Compound	Space group	System	Functional	Remark	Result	experiment
SnSiS4	I-4	-	PET-OMat-S (machine-learned potential)	-	volume per atom 27.0 A^3/atom	-
InAlO3	Cm	-2% biaxial strain in the (001) plane	MACE-MPA-0 (machine-learned potential)	-	E(ε) − E(0) 3.345 meV/atom; mean in-plane stress (negative in compression) -2.526 GPa	-
InAlGa2S6	Cm	-	DFT (PBEsol)	-	volume per atom 20.0 A^3/atom	-
VAuO2	R-3m	-	PET-OMat-S (machine-learned potential)	-	softest optical mode frequency at q = 0 (negative if unstable) 13.15 cm-1	-
SrZrZn4Sb4	P2/m	+3% biaxial strain in the (001) plane	PET-OMat-S (machine-learned potential)	-	volume per atom 26.0 A^3/atom	-
H2SeO3	P1	-	rev-vdW-DF2	-	volume per atom 10.9 A^3/atom	-
BaPbZr2O6	Pmm2	-1.5% biaxial strain in the (001) plane	DFT (LDA)	-	electron band mass 0.64 m_0	-
InYN2	P4/mmm	-	RPBE	-	ΔHf -0.71 eV atom⁻¹	-
NiMgO2	R-3m	-2.4% biaxial strain in the (0001) plane	PW91	doubtful	hole conductivity effective mass (directional harmonic mean) 5.643 m_0	-
K3TaNb2O9	Cm	+1% biaxial strain in the (100) plane	DFT (PBEsol)	-	volume per atom 12.9 A^3/atom	-
NbMoN2	R-3m	-	DFT (r2SCAN)	-	mean density of states in a window of roughly ±0.2 eV centred on EF 0.661 states/eV per atom; mean magnitude of the group velocity on the Fermi surface 5.440 10⁵ m/s	-
α-GeSe	Pnma	-	rev-vdW-DF2	-	volume per atom 23.6 A^3/atom	volume 22.91 Å³/atom (diffraction)
WP	P63/mmc	-	DFT (PBE)	-	volume per atom 14.6 A^3/atom	WP (Pnma): volume 14.39 Å³/atom (diffraction)
H4SnN2F2	C2/m	-	GW (G0W0@PBE)	-	calculated Eg^dir 5.628 eV	-
GaSbBN3	P3m1	-	DFT (PBE)	-	volume per atom 11.2 A^3/atom	-
MnPd	Pm-3m	on the lattice of NiMn	DFT (r2SCAN)	-	mean density of states in a window of roughly ±0.2 eV centred on EF 0.464 states/eV per atom; mean magnitude of the group velocity on the Fermi surface 6.675 10⁵ m/s; spin polarization P close to the Fermi level -43.67 %; maximum site-projected spin moment 3.808 μB	unstrained MnPd (CuAuI type, P4/mmm): ordered moment 4.4 μB (for Mn, 298 K, neutron diffraction)